Simulation summary

r2SCAN run on stronalsite (Al4SrNa2Si4O16) finished: mean atomic volume = 12.9 Å³/atom; vs experiment: volume 12.84 Å³/atom (diffraction)
r2SCAN run on U4K3O12 (space group Im-3m, cubic) finished: theoretical density = 6.76 g cm⁻³, energy relative to competing phases = 27 meV/atom, cohesive energy = 6.29 eV/atom, electronic density of states at the Fermi level N(E_F) = 0.94 per eV per atom